[PET-OMAD-S (machine-learned potential)] CrB-type YGe (Cmcm, orthorhombic): formation energy per atom = -1.0 eV/atom
[DFT-PBEsol] PbCdS2 (I-42d): formation energy per atom = -0.4 eV/atom
[WC] Au3Cu3Sn2 (Pmmm, orthorhombic) (remark: doubtful: it includes the strain energy of another functional's geometry): formation energy per atom = 0.0 eV/atom
[DFT-PBEsol] ordered MgHf0.5Zr0.5IrGa (P-4m2, tetragonal): formation energy per atom = -0.5 eV/atom
[DFT-r2SCAN] Nb2Au4Cd3 (P-3m1, trigonal): formation energy per atom = 0.0 eV/atom
[DFT-r2SCAN] V2RhNi8 (C2/m, monoclinic): formation energy per atom = -0.1 eV/atom
[DFT-PBEsol] LaCoGa5 (P4/mmm): formation energy per atom = -0.5 eV/atom
[DFT-HSE06] SnGe3Te4 (Pmmm) (remark: doubtful: it includes the strain energy of another functional's geometry): formation energy per atom = -0.1 eV/atom
[DFT-PBEsol] TeSe (P1, triclinic): formation energy per atom = 0.0 eV/atom
[RPA@r²SCAN] GaSe (I4/mmm, tetragonal): formation energy per atom = -0.5 eV/atom [experimental value: GaSe (phase not stated): formation enthalpy -35 kcal/mol (298 K, combustion calorimetry)]
[BLYP] Cu2CdGeSeS3 (P1), P1 order with 50% unlike pairs (remark: doubtful: it includes the strain energy of another functional's geometry): formation energy per atom = -0.4 eV/atom
[PET-OMat-S (machine-learned potential)] MnCo2Pt4Ni (P2/m, monoclinic): formation energy per atom = -0.2 eV/atom
[DFT-PBEsol] Li2Ti3VO8 (P4_332, cubic) (remark: not the ground state): formation energy per atom = -2.8 eV/atom
[PET-OMat-S (machine-learned potential)] IrCo2PtSi4 (Pmmm, orthorhombic): formation energy per atom = -0.3 eV/atom
[r²SCAN+rVV10] Cr2AlC (R3m): formation energy per atom = -0.1 eV/atom
[DFT (LDA)] Y2Ga4AlBN8 (Amm2, orthorhombic) (remark: doubtful: it includes the strain energy of another functional's geometry): formation energy per atom = -1.0 eV/atom
[rev-vdW-DF2] HfMoSeTe3 (P-6m2, hexagonal): formation energy per atom = -0.6 eV/atom
[DFT-r2SCAN] V2InGe (P4/mmm, tetragonal): formation energy per atom = 0.1 eV/atom
[DFT-r2SCAN] Ga3AlN2Sb2 (Pm): formation energy per atom = -0.2 eV/atom
[AM05] Sc4Sb3Se (Pmm2, orthorhombic) (remark: doubtful: it includes the strain energy of another functional's geometry): formation energy per atom = -1.1 eV/atom
[DFT-PBEsol] BiNb2Te3 (P-3m1) (remark: doubtful: it includes the strain energy of another functional's geometry): formation energy per atom = 0.0 eV/atom
[rev-vdW-DF2] Mo2VSe2Te4 (P3m1, trigonal): formation energy per atom = -0.4 eV/atom
[LAK] LaFeO3 (Imma, orthorhombic) (remark: doubtful: it includes the strain energy of another functional's geometry): formation energy per atom = -2.9 eV/atom [experimental value: LaFeO3 (Pnma): formation enthalpy -1374 kJ/mol (298 K)]
[DFT-HSE06] ordered HgS0.25Se0.75 (Pmm2, orthorhombic): formation energy per atom = -0.3 eV/atom
[PET-MAD-S 1.6 (machine-learned potential)] TiAu4 (C2/m, monoclinic): formation energy per atom = -0.2 eV/atom
[DFT (LDA)] Ti2CoAl (I4/mmm, tetragonal) (remark: doubtful: it includes the strain energy of another functional's geometry): formation energy per atom = -0.4 eV/atom
[DFT-r2SCAN] ordered Mg0.4Hg0.6Se0.2S0.2Te0.6 (C222_1, orthorhombic): formation energy per atom = -0.5 eV/atom
[DFT (LDA)] ordered PbS0.5Se0.5, nanosheet: formation energy per atom = -0.4 eV/atom
[PET-OMat-S (machine-learned potential)] Pb3CdS4 (Pmm2): formation energy per atom = -0.5 eV/atom
[MACE-MPA-0 (machine-learned potential)] CoPt2Al5 (I4/mmm): formation energy per atom = -0.6 eV/atom
[vdW-DF] Rb2ZrClBr5 (I4mm, tetragonal): formation energy per atom = -2.1 eV/atom
[HSE06+D3(BJ)] Ti3SSe3Te2 (P3m1, trigonal) (remark: doubtful: it includes the strain energy of another functional's geometry): formation energy per atom = -1.2 eV/atom